First-principles data

According to SevenNet-l3i5 (machine-learned potential), InScN2 [P-6m2] has an energy measured from that of the P$\bar{3}$m1 ordering with an unlike-pair fraction of 50% of 29.49 meV per atom.

According to HSE06 hybrid DFT, Y2AlInN4 [Cmmm] has a theoretical electronic band gap of 1.5 eV.

At the HISS level, CoPt2Ni8 [C2/m] (-0.5% biaxial strain in the (010) plane) shows a theoretical electronic band gap of 0.0 eV.

According to HISS+SOC, Sr$_{2}$LiAgP$_{2}$ [Pmm2] has a theoretical direct gap E$_{g}$,dir of 0.753 eV and a harmonic average of the effective mass of holes over crystal directions of 0.414 m0.

According to DFT-LDA, NaCdF$_{3}$ [R3c] has a formation enthalpy of -2.8 eV atom⁻¹.

According to CHGNet 0.3.0 (machine-learned potential), Ni3Ga [I4/mmm] (remark: doubtful: it relaxed to a cell whose proportions differ from the given one's by over 8%) has a Hill shear modulus of 32.28 GPa, a polycrystalline Young's modulus (Hill) of 91.18 GPa, a single-crystal elastic constant C11 of 195.4 GPa, a single-crystal elastic constant C12 of 161.6 GPa, a single-crystal elastic constant C13 of 164.3 GPa and a single-crystal elastic constant C33 of 190.5 GPa.

At the r2SCAN meta-GGA level, BaSrAgAs [F-43m] shows a CBM effective mass of 0.14 m0.

According to HLE17, Ba$_{3}$CaPb$_{2}$O$_{8}$ [P$\bar{3}$m1] has a CBM effective mass of 0.59 m0.

At the r2SCAN meta-GGA level, Zn8S5Se2Te [P3m1] (-1.5% biaxial strain in the (0001) plane) shows an onset of the high-absorption region (α ≥ 10/μm) of 3.576 eV, a spectral reflectance at 589 nm of 20.64 %, a n(589 nm) of 2.665, an optical constant k at λ = 589 nm of 0.021, a n(193 nm) of 2.574 and an optical constant k at λ = 193 nm of 2.297.

According to HSE06@PBE, RbGaHf$_{2}$O$_{6}$ [P4/mmm] (+3% biaxial strain parallel to (110)) has a theoretical direct gap E$_{g}$,dir of 3.444 eV.

According to HSE06 hybrid DFT, YC [Cmcm] has an atomic volume of 16 Å³ per atom.

At the r2SCAN meta-GGA level, GeSi5 [P-3m1] (-1% uniaxial strain along [0001]) shows a cell parameter a of 3.880 Å, a length of lattice vector c of 18.76 Å, a ρ$_{calc}$ of 2.893 g/cm^3, an average nearest-neighbour interatomic distance of 2.352 Å, a shortest Si–neighbor distance in the first coordination shell of 2.341 Å and a longest Si bond length in the first coordination shell of 2.381 Å.

At the rev-vdW-DF2 level, ZrSn2S6 [P-31c] shows a formation enthalpy of -0.8 eV atom⁻¹.

According to HSE06 hybrid DFT, CaCoNiPb$_{2}$ [P4$_{2}$/mmc] has a theoretical electronic band gap of 0.0 eV.

At the HSE06 hybrid DFT level, YZnAl$_{4}$ [F$\bar{4}$3m] shows an average DOS within approximately ±0.2 eV of the Fermi level of 0.637 states/eV per atom.

According to r2SCAN meta-GGA, La$_{2}$Pd$_{4}$Al$_{3}$Si [P$\bar{4}$m2] has a ρ$_{calc}$ of 6.965 g/cm^3, an average nearest-neighbour interatomic distance of 2.676 Å, a cell parameter a of 4.384 Å, a length of lattice vector c of 10.08 Å and an average distance from the Al site to its first coordination shell of 2.525 Å.

At the Vashishta (force field) level, α-cristobalite SiO$_{2}$ [P4$_{1}$2$_{1}$2] (sheared by +4.5% between the [001] and [100] axes) shows a strain-induced change in total energy of 2.665 meV per atom and a shear component of the stress tensor of 1.403 GPa.

According to DFT (PBEsol), La$_{2}$FeIr$_{4}$Pb$_{3}$ [P$\bar{4}$m2] has an atomic volume of 21 Å³ per atom.

At the HSE06 hybrid DFT level, Ca3PdGa3Ge2 [P-62m] (remark: doubtful: it includes the strain energy of another functional's geometry) shows a formation enthalpy of -0.7 eV atom⁻¹.

According to MACE-MPA-0 (machine-learned potential), RbSrSb [P6$_{3}$/mmc] has a formation enthalpy of -0.7 eV atom⁻¹.

According to GW (G₀W₀@HSE06), ScBiO$_{4}$ [Cmmm] (biaxially strained by +1% in the (010) plane, cell otherwise fixed) has a theoretical direct gap E$_{g}$,dir of 2.167 eV and a median of the energy distribution of optical transitions of 8.440 eV.

According to PBEsol+SOC, CrFe2Ru [I4/mmm] (remark: doubtful) has a total magnetic moment per atom of 0.3 Bohr magnetons per atom.

According to DFT (PBEsol), Ca2SnMg2Se5 [I4mm] (on the lattice of Pb2SnMg2Se5) (remark: doubtful: the gap is so narrow that the bands may be inverted) has a harmonic average of the effective mass of holes over crystal directions of 0.107 m0.

At the PET-OMat-S (machine-learned potential) level, ZrMoSi$_{2}$C$_{4}$ [P3m1] (remark: without LO-TO splitting) shows a top zone-centre optical mode of 853 cm^-1.

At the GW (G₀W₀@HSE06) level, MgCdZnSe3 [P63mc] (at 1.5 GPa) shows a theoretical electronic band gap of 2.7 eV.

At the SevenNet-l3i5 (machine-learned potential) level, Cu$_{2}$STe [R3m] shows a B$_{0}$ of 68 GPa.

According to LAK, CuPt$_{2}$NiAl$_{4}$ [Cmmm] (remark: doubtful: it includes the strain energy of another functional's geometry) has a formation enthalpy of -0.7 eV atom⁻¹.

At the PBEsol+U+SOC level, NaCrTe2 [P-3m1] shows a total magnetic moment per atom of 0.8 Bohr magnetons per atom. As measured, NaCrTe2 (P-3m1) has a saturation moment per atom of 0.65 μB (single crystal, in a saturating field, 2 K, SQUID magnetometry).

At the r2SCAN+rVV10 level, an atomically thin sheet of ZrSSe (remark: doubtful) shows a conduction band minimum below the vacuum level of 5.6 eV.

At the SCAN level, Fe$_{5}$In [P$\bar{3}$m1] shows a total magnetic moment per atom of 2.2 Bohr magnetons per atom.

At the HISS level, K$_{5}$AgO$_{2}$Po [P4/mmm] shows a theoretical electronic band gap of 2.7 eV.

At the SevenNet-l3i5 (machine-learned potential) level, CuZnO$_{2}$ [I4$_{1}$/amd] shows a B$_{0}$ of 172 GPa.